Computed values

Q: What does DFT (r2SCAN) give for the calcium copper phosphide CaCu$_2$P$_2$ (space group No. 139)?
A: The hyperbolic bandwidth is 0.05 eV, the C* is 4, the lightness index L* is 73, the CIE a* is -2, the b* is 3 and the smallest principal plasma frequency ħω_p is 2.85 eV.

Q: What does r2SCAN+rVV10, from the Fermi surface give for the tantalum selenide Ta$_2$Se (space group No. 129)?
A: The mean free-carrier plasma frequency ω$_{pl}$ is 2.80 eV.

As measured, LuOI (P4/nmm) has a volume of 22.80 Å³/atom (293 K, diffraction).
Task: estimate the r2SCAN+rVV10 result for LuOI (space group P4/ncc).
Answer: mean atomic volume 24 Å³ per atom

Q: What does PBE0 give for the lithium barium chloride LiBaCl$_3$ (space group No. 221)?
A: The DFT-PBE0 energy gap E$_g$ is 6.28 eV.

Task: estimate the PBE with spin-orbit coupling, by independent particles and with the shift to HSE06's gap, at long wavelengths result for YBi2O4Cl (space group P4/mmm) (gap: HSE06, wavelength: 589, thickness: 500).
Answer: static refractive index (independent-particle approximation with spin-orbit coupling) 2.32 and zero-frequency IPA birefringence including spin–orbit interaction 0.131

In experiments on InTe (Fm-3m), the volume is 29.22 Å³/atom (diffraction).
Q: What does r2SCAN+rVV10 give for InTe (space group P63/mmc)?
A: The mean atomic volume is 36 Å³ per atom.

Q: What does DFT (PBE) give for Ba$_2$IrGa intermetallic (space group No. 38)?
A: The net magnetization is 0.0 μB per atom.

Q: What does DFT (r2SCAN) give for DyIr2Be3 (space group P6/mmm, hexagonal)?
A: The E$_f$ is -0.6 eV atom⁻¹.